First-principles data

r²SCAN gives V3PtB4 (space group No. 47) (biaxial ε_∥ = -3%, (001) plane) a calculated bandgap energy of 0.0 eV.
AM05 gives hexagonal NbB2 (+4.5% shear deformation between [11-20] and [0001]) an electronic density of states near the Fermi level (within about 0.2 eV) of 0.348 states/eV per atom and an average Fermi velocity of 8.000 10⁵ m/s.
GGA-PBEsol gives YMnFeSi2 (space group No. 22) a total magnetic moment per atom of 0.5 μB/atom.
r²SCAN gives PtAl (space group No. 166) (lattice parameters set to PtCu values) a θ_D^el of 383.6 K.
GGA-PBEsol predicts that LaSF (space group No. 129) (biaxial ε_∥ = -0.5%, (001) plane) has a m_e* of 0.44 m₀.
HSE12s predicts that rock-salt HgO (space group No. 225) (at 16 GPa) has an electronic density of states near the Fermi level (within about 0.2 eV) of 0.197 states/eV per atom and an average Fermi velocity of 3.710 10⁵ m/s.
DD-PBE0 gives C7H3ClN2O2 (space group P-1) a calculated lowest direct bandgap of 5.384 eV.
WC predicts that ScIr2Al (space group No. 225) (lattice parameters set to ScIr2Cd values) has an electronic density of states near the Fermi level (within about 0.2 eV) of 0.129 states/eV per atom.
DFT-LDA predicts that NiGe2F6 (space group No. 12) (remark: doubtful: it includes the strain energy of another functional's geometry) has a ΔH_f of -2.0 eV per atom.
SG4 gives V4Mn3 (space group R-3m) a calculated bandgap energy of 0.0 eV.
MACE-MPA-0 (machine-learned potential) gives CoNi2Si4 (space group R-3m) (on the lattice of PtNi2Si4) an elastic modulus C44 of 62.08 GPa, a Poisson's ratio (Voigt–Reuss–Hill average) of 0.329, a longitudinal sound velocity v_l (polycrystalline) of 6.115 km s⁻¹, a S-wave velocity of the polycrystalline material of 3.087 km s⁻¹ and a θ_D^el of 428.2 K.
LMBJ gives ordered LiIn0.5Ga0.5S2 (space group No. 121) a m_e* of 0.34 m₀.
PET-OMat-S (machine-learned potential) gives BaPt (space group No. 194) a Voigt–Reuss–Hill shear modulus of 10.56 GPa, a Young's modulus (Voigt–Reuss–Hill average) of 29.27 GPa, an elastic modulus C11 of 60.51 GPa, an elastic modulus C12 of 31.64 GPa, an elastic modulus C13 of 32.96 GPa and an elastic modulus C33 of 68.69 GPa.
mBEEF gives NbVInC (space group No. 164) an electronic density of states near the Fermi level (within about 0.2 eV) of 0.606 states/eV per atom.
SevenNet-0 (machine-learned potential) predicts that B1 InAs (at 1 GPa) has a volume per atom of 23 Å³ per atom. In experiments on InAs (F-43m) at ambient pressure, the volume is 27.79 Å³/atom (diffraction).
DD-r2SCANH predicts that C4H12F4O2Se2Sn2 (space group P-1) (at 2 GPa) has a calculated lowest direct bandgap of 6.275 eV.